Calculated properties

PBE+D3(BJ) predicts that NbPt2Se6 in C2/m has a volume of 21.2 Å³/atom.

GW (G0W0 from PBE) predicts that cinnabar-type HgO (ε_biax = +1.5% in the (0001) plane) has a theoretical smallest direct gap of 2.310 eV.

rev-vdW-DF2 gives PbGeCSe in R3m a formation energy of 0.36 eV/atom.

r²SCAN gives WTaGe2Si2 in P4mm a formation energy of -0.15 eV/atom.

PBE predicts that LiZnP in F-43m (ε_biax = +2% in the (001) plane) has a hole mass (harmonic mean over directions) of 0.207 m_e.

MACE-MPA-0 (machine-learned potential) gives GeSn2SiO8 in C2/m a shear modulus (Hill average) of 115.2 GPa, a Young's modulus (Hill average) of 291.3 GPa, a Poisson's ratio (Hill average) of 0.264, a longitudinal speed of sound in a polycrystal of 7.705 km/s, a transverse speed of sound in a polycrystal of 4.360 km/s and an elastic Debye temperature of 656.3 K.

PBE+D3(BJ) predicts that TaMoS3Te in P3m1 has a volume of 19.1 Å³/atom.

PBE gives ordered TaAs0.5P0.5 in Imm2 (uniaxial [100] strain of +1.5%) an energy relative to the unstrained cell of 2.608 meV/atom and a uniaxial stress, positive in tension of 3.432 GPa.

LDA gives ZrSiO4 in F-43m (remark: doubtful) a hole mass (harmonic mean over directions) of 1.998 m_e.

PET-OMat-S (machine-learned potential) predicts that PdNiGe2 in Pmn21 (-3.6% biaxial strain in the (001) plane) has an energy relative to the unstrained cell of 20.76 meV/atom and a mean in-plane stress, positive in tension of -6.021 GPa.

r²SCAN gives PtNi3Si4 in Pm (remark: doubtful: it includes the strain energy of another functional's geometry) a formation energy of -0.52 eV/atom.

PBE gives CrH2 in Fm-3m (remark: not the ground state) an elastic Debye temperature of 814.7 K.

SevenNet-0 (machine-learned potential) gives Ba2ZrPbO6 in P4/mmm a lowest optical phonon at the zone centre (negative if imaginary) of -72.35 cm⁻¹.

PBE gives YMn8Ni4 in I4/mmm a largest spin moment on one atom of 2.990 μB.

PET-OMat-S (machine-learned potential) predicts that GeSn2N4 in I-42d has a volume of 14.0 Å³/atom.

BLYP gives Ti3W3Ru7 in R3m (+2.4% biaxial strain in the (0001) plane) a density of states within about 0.4 eV of the Fermi level of 1.224 states/eV per atom.

PBE+D2 gives Ni2GeSi in Pmm2 (+2% uniaxial strain along [100]) a density of states within about 0.2 eV of the Fermi level of 0.321 states/eV per atom and a mean Fermi velocity of 5.728 10⁵ m/s.

PBE gives ZrCr3N4 in Cmmm (at 9 GPa) a net magnetic moment of 0.99 μB/atom.

PBEsol gives Heusler Co2MnSi in Fm-3m a density of states within about 0.2 eV of the Fermi level of 0.300 states/eV per atom, a mean Fermi velocity of 5.189 10⁵ m/s, a spin polarisation near the Fermi level of 97.04 %, a shear modulus (Hill average) of 120.2 GPa, a Young's modulus (Hill average) of 309.9 GPa and an elastic constant C11 of 350.1 GPa.

PBE+U gives AgFeF4 in Cmmm (uniaxial [100] strain of -1.5%) a net magnetic moment of 0.00 μB/atom.

PBEsol gives Ge4N4OS in Cm a hole mass (harmonic mean over directions) of 2.084 m_e.

PET-OMat-S (machine-learned potential) predicts that TaMo in Pm-3m has a formation energy of -0.18 eV/atom.

PET-OMat-S (machine-learned potential) gives hexagonal close-packed Ni (remark: without LO-TO splitting) a highest zone-center phonon frequency of 292 cm-1.

r2SCAN+D3(BJ) gives 15R-SiC in R3m a theoretical smallest direct gap of 3.698 eV. In experiments on SiC (3C, F-43m), the smallest direct gap is 6.0 eV (298 K).

RPBE predicts that MgZn2O3 in Cm has a theoretical smallest direct gap of 1.496 eV. When MgZn2O3 (alloy, P63mc) is measured, the band gap is 3.99 eV (film, optical transmission).

PBE+U gives Cs2CuNiF6 in P4/mmm a lattice constant a of 4.244 Å and a lattice constant c of 8.535 Å.

GW (G0W0 from PBE) gives c-BAs (ε_biax = -0.5% in the (001) plane) a theoretical smallest direct gap of 4.042 eV. Experimentally, unstrained BAs (zinc blende, F-43m) has a smallest direct gap of 4.12 eV (300 K, spectroscopic ellipsometry).

PBEsol gives LiLu2Pt in Fm-3m (uniaxial [001] strain of -0.8%) a density of 11.73 g/cm³, a mean distance to the nearest neighbour of 2.939 Å, a shortest distance from Pt to its first shell of neighbours of 2.939 Å, a longest distance from Pt to its first shell of neighbours of 2.939 Å and a mean transverse strain of 0.243 %.

PBEsol predicts that NaLiMn4S8 in F-43m (at 10 GPa) has a net magnetic moment of 0.71 μB/atom.

PBEsol gives W2MoSe9 in Cmmm a density of 5.112 g/cm³, a mean distance to the nearest neighbour of 2.447 Å, a lattice constant a of 9.504 Å, a lattice constant b of 16.45 Å, a lattice constant c of 4.880 Å and a mean distance from the Se site to its 2 nearest neighbours of 2.453 Å.

SevenNet-l3i5 (machine-learned potential) gives Pd3Ir2NiSi3 in Pm a volume of 13.9 Å³/atom.

rev-vdW-DF2 predicts that SnPbO2 in Cmc2_1 has a density of 8.150 g/cm³, a mean distance to the nearest neighbour of 2.174 Å, a lattice constant a of 4.794 Å, a lattice constant b of 5.142 Å, a lattice constant c of 11.84 Å and a mean distance from the Pb site to its 2 nearest neighbours of 2.340 Å.